Calculated properties

According to PBEsol, Ga₂BNAs₂ in Cm has a density of states within about 0.4 eV of the Fermi level of 0.121 states/eV per atom and a highest zone-centre vibration of the computed cell of 631.2 cm⁻¹.
According to PBEsol, AlB2-type hafnium diboride in P6/mmm (+2.25% biaxial strain parallel to (10-10)) has a volume of 10.1 Å³/atom. Experimentally, unstrained HfB2 (P6/mmm) has a volume of 9.90 Å³/atom (diffraction).
According to HSE06, CaCdZn2S4 in Amm2 (-0.75% uniaxial strain along [100]) has a calculated smallest direct gap of 2.771 eV.
According to PBEsol, Hf₂Zn in I4/mmm has a volume of 19.1 Å³/atom.
According to PET-OMat-S (machine-learned potential), Sc₃CoNiPt in I4/mmm has a transverse speed of sound in a polycrystal of 2.258 km/s and an elastic Debye temperature of 297.3 K.
According to AM05, LiScAlBiO₆ in R3 (-1.5% strain applied along the [1-100] axis) has a volume of 11.1 Å³/atom.
At the PBEsol+SOC level, HfVF₆ in Fm-3m shows a largest spin moment on one atom of 2.629 μB and a largest orbital moment on one atom, in size of 0.055 μB.
According to LDA+SOC, MoPbO₂ in C2/m has a density of states within about 0.4 eV of the Fermi level of 0.624 states/eV per atom, a largest spin moment on one atom of 1.664 μB and a largest orbital moment on one atom, in size of 0.056 μB.
At the HSE06 level, ordered Ba₀.₅Ca₀.₅HOAt in Cm shows a calculated smallest direct gap of 3.705 eV.
According to BEEF-vdW, ZnAl₂GeN₄ in I-42m has a lowest optical phonon at the zone centre (negative if imaginary) of 189.2 cm⁻¹.
According to G0W0+BSE, wurtzite MgSe in P63mc (+2.4% biaxial strain in the (10-10) plane) has a refractive index at 589 nm with excitons of 2.248. In experiments on unstrained MgSe (phase not stated), the refractive index is 2.42 (at 589 nm).
According to PBEsol, AgCu in P6₃/mmc (cell parameters taken from SnCu) has a lowest optical phonon at the zone centre (negative if imaginary) of 55.98 cm⁻¹.
At the r²SCAN level, Sc₂Se in I4/mmm (cell parameters taken from Sc₂Te) shows a density of states within about 0.2 eV of the Fermi level of 0.883 states/eV per atom.
At the r²SCAN level, BeHg₂ZnTe₄ in R3m (+2.4% biaxial strain parallel to (10-10)) shows a lowest optical phonon at the zone centre (negative if imaginary) of 18.69 cm⁻¹.
According to HSE06, NiPtSb₂ in P-3m1 has a density of states within about 0.4 eV of the Fermi level of 0.361 states/eV per atom.
At the HISS+SOC level, ordered GaP₀.₇₅Sb₀.₂₅ in R3m shows a calculated band gap of 0.56 eV.
According to HSE06, Ta₂Pd in P4/nmm has a bulk modulus of 210 GPa.
According to r²SCAN, B2PSb in R3m (at 12 GPa) has a volume of 13.7 Å³/atom.
According to PBEsol, CsNaZrF₆ in P312 has a static permittivity of 5.6.
According to PBEsol, RbTcF₆ in Fm-3m (+2% biaxial strain parallel to (110)) (remark: doubtful: the average over energy may be far from the value at the Fermi level itself, and can even change the other way) has a density of states within about 0.2 eV of the Fermi level of 2.073 states/eV per atom.
At the rVV10 level, TlTeH in P-1 (biaxially strained by +1.6% in the (100) plane, cell otherwise fixed) (remark: without LO-TO splitting) shows a top optical phonon of 4210 cm-1.
At the r²SCAN level, TiMoAuAl in Pmmm shows an electron-phonon coupling constant λ of 0.344 and an electrons' mean free path at 300 K of 6.543 nm.
At the HSE06 level, CdO (cadmium oxide) in I4/m shows a calculated band gap of 1.59 eV. In experiments on CdO (Fm-3m), the optical gap is 2.3 eV.
At the PBEsol level, CsAg₂RhF₆ in R-3 shows a static permittivity of 7.0.